First-principles data

According to r2SCANh, InIrO4 (#14) has a formation energy per atom of -1.20 eV per atom. According to r2SCAN+rVV10, KNO3 phase II has a formation energy per atom of -1.11 eV per atom. Experimentally, it has a formation enthalpy of -494.63 kJ/mol (298.15 K). According to r2SCAN+U, Li2WO4 (Fd-3m) has a formation energy per atom of -2.35 eV per atom. Measurements on Li2WO4 (R-3) find a formation enthalpy of -1603 kJ/mol. According to r2SCAN+U, almandine (Fe3Al2Si3O12) has a formation energy per atom of -2.71 eV per atom. Measurements on it find a formation enthalpy of -5264.7 kJ/mol (almandine, 298 K). According to r2SCAN, Sr2Sc2O5 (#55) has a formation energy per atom of -3.45 eV per atom. According to r2SCAN, CoSbS (#198) has a formation energy per atom of -0.35 eV per atom. According to r2SCAN+U, MnFeSiO4 (Pnma) has a formation energy per atom of -2.37 eV per atom. At the r2SCAN level, Ti3GeC2 (#194) shows a formation energy per atom of -0.95 eV per atom. According to r2SCAN+U, LiCoPO4 (#9) has a formation energy per atom of -2.28 eV per atom. At the rev-vdW-DF2 level, LuBiTe3 (#160) shows a formation energy per atom of -0.75 eV per atom. At the r2SCAN level, Sc2TcGe2 (P4/mbm) shows a formation energy per atom of -0.78 eV per atom. According to r2SCAN+rVV10, Cu2HgSiTe2Se2 (Fmm2) has a formation energy per atom of -0.22 eV per atom. According to r2SCAN, Sc2TeSe2 (#71) has a formation energy per atom of -1.77 eV per atom. At the r2SCAN level, NiZn4 (#87) shows a formation energy per atom of -0.14 eV per atom. At the r2SCAN+rVV10 level, LiCu2O2 (#62) shows a formation energy per atom of -1.14 eV per atom. Experimentally, it has a formation enthalpy of -555.8 kJ/mol (powder, 298 K, HCl solution calorimetry at room temperature). At the vdW-DF3-opt2 level, NbSe2 (#186) shows a formation energy per atom of -0.88 eV per atom. According to r2SCAN, Sc3SbS2 (#15) has a formation energy per atom of -1.70 eV per atom. According to r2SCAN+rVV10, Th2N2S (#164) has a formation energy per atom of -2.31 eV per atom. According to PBEsol, Y3Ni3Sb4 (#220) has a formation energy per atom of -0.86 eV per atom. According to r2SCAN, Na2Sn (Cmcm) has a formation energy per atom of -0.22 eV per atom. As measured, Na2Sn (phase not stated) has a formation enthalpy of -14.4 kcal/mol (298 K). At the r2SCAN+rVV10 level, ZnIn2SnP4 (#82) shows a formation energy per atom of -0.30 eV per atom. According to HSE06, YInO3 (Pnma) has a formation energy per atom of -2.62 eV per atom. At the r2SCAN level, BaHgO2 (#166) shows a formation energy per atom of -1.78 eV per atom. According to r2SCANh, Sc2SnTe4 (C2/m) has a formation energy per atom of -1.11 eV per atom. According to r2SCAN+U, Cr2O(PO4) (Pnma) has a formation energy per atom of -2.33 eV per atom. According to r2SCAN, BaPdGa (#198) has a formation energy per atom of -0.70 eV per atom. At the r2SCAN level, V6PdGa (#200) (nonmagnetic calculation) shows a formation energy per atom of -0.19 eV per atom. According to r2SCAN, Ti5Sn2C3 (#166) has a formation energy per atom of -0.85 eV per atom. At the r2SCAN level, B2 ZrZn shows a formation energy per atom of -0.32 eV per atom. At the r2SCAN level, Ag2GaBSe4 (I-4) shows a formation energy per atom of -0.33 eV per atom. According to r2SCAN, SrH2Cl4 (#43) has a formation energy per atom of -1.51 eV per atom. According to r2SCAN, orthorhombic TiNiSi has a formation energy per atom of -0.87 eV per atom.